Calculated properties

Q: What does rVV10 give for Ge2Sc2O5 [P-3m1]?
A: The hole mass (harmonic mean over directions) is 1.825 m_e.

Task: estimate the HSE06 hybrid DFT result for Cd4SnS6 [Cc].
Answer: computed smallest direct gap 2.235 eV

Task: estimate the PET-MAD-S 1.6 (machine-learned potential) result for Li2InAlS4 [I-4] (remark: without LO-TO splitting).
Answer: highest zone-center phonon frequency 429 cm⁻¹

Task: estimate the SCAN result for FePd [Pm-3m] (remark: not the ground state).
Answer: net magnetic moment 1.78 μB per atom
When Fe0.5Pd0.5 (alloy, Fm-3m) is measured, the saturation moment per atom is 1.604 μB.

Task: estimate the GW (G₀W₀@PBE) result for ordered In0.5Ga0.5N [P3m1].
Answer: computed band gap 0.98 eV
Experiment gives In0.5Ga0.5N (alloy, wurtzite, P63mc) a band gap of 1.75 eV (film, 295 K, optical absorption).

Task: estimate the r2SCAN+D4 result for ordered In0.6Al0.4P [I-4m2].
Answer: mean electron effective mass 0.26 electron masses

Task: estimate the PBE+D3(BJ) result for Bi3SbSeTe5 [Cm].
Answer: shortest distance from Se to its first shell of neighbours 2.767 Å and longest distance from Se to its first shell of neighbours 2.928 Å

Q: What does optB86b-vdW give for YScGaN3 [I4mm] (keeping the YScAlN3 lattice)?
A: The hole mass (harmonic mean over directions) is 0.382 m_e.

Q: What does DFT (PBE) give for ordered Ta0.5Nb0.5N [I4_1/amd]?
A: The density of states within about 0.2 eV of the Fermi level is 0.424 states/eV per atom.

Task: estimate the PET-OMat-S (machine-learned potential) result for NbTa2 [P-3m1].
Answer: lowest optical phonon at the zone centre (negative if imaginary) 84.70 cm⁻¹

Q: What does MS2 give for GaAl3P2As2 [Pmm2] (remark: doubtful: it includes the strain energy of another functional's geometry)?
A: The formation energy is -0.60 eV per atom.

Q: What does DFT (PBE) give for BN [F-43m] (at 4.5 GPa)?
A: The volume is 5.9 Å³ per atom.
Measurements on BN (F-43m) at ambient pressure find a volume of 5.91 Å³/atom (diffraction).

Task: estimate the r2SCAN meta-GGA result for ScGe2SbS5 [P3m1] (remark: doubtful).
Answer: mean electron effective mass 0.85 electron masses

Q: What does DFT (PBE) give for ZrCoGe2Si2 [C2]?
A: The density of states within about 0.2 eV of the Fermi level is 0.594 states/eV per atom.

Q: What does DFT (PBE) give for FeNi3Si4 [R3]?
A: The density of states within about 0.2 eV of the Fermi level is 0.384 states/eV per atom.

Q: What does rev-vdW-DF2 give for InAgO [Pma2] (ε_[010] = -0.8%, uniaxial)?
A: The longest distance from In to its first shell of neighbours is 2.176 Å and the mean transverse strain is 0.378 %.